Simulation summary

GGA-PBE predicts that tetragonal Y2FeAlO6 (space group P4/mmm) (constrained to the La2FeAlO6 lattice) has an average nearest-neighbor distance ⟨d_NN⟩ of 2.063 Å and a mean distance d_avg of the 12 nearest atoms from the Y site of 2.709 Å.

GGA-PBE predicts that tetragonal Si2CGe (space group P-4m2) has a V/N of 15 Å³/atom.

GGA-PBEsol gives hexagonal WC (space group P-6m2) (at 4 GPa) a V/N of 10 Å³/atom. When WC (P-6m2) at ambient pressure is measured, the volume is 10.38 Å³/atom (diffraction).

PBE+D3(BJ)+SOC gives a nanosheet of indium(II) sulfide (InS) (uniaxial strain ε_xx = +1.2%, x ∥ shortest lattice vector) (remark: doubtful) a hole effective mass (harmonic mean over directions) of 4.393 m₀.

LDA gives trigonal Hg8S7Se (space group P3m1) a formation enthalpy of -0.3 eV per atom.

GGA-PBE predicts that HgZnSe2 (space group P3m1) (at 1 GPa) has a V/N of 26 Å³/atom.

GGA-PBE gives gamma-bismuth pyrostannate (-1% uniaxial deformation along [001]) an effective mass of electrons of 0.39 m₀.

GGA-PBE predicts that cubic potassium fluoride (KF) (space group Fm-3m) (at 4 gigapascals) has a V/N of 18 Å³/atom. In experiments on KF (Fm-3m) at ambient pressure, the volume is 19.11 Å³/atom (diffraction).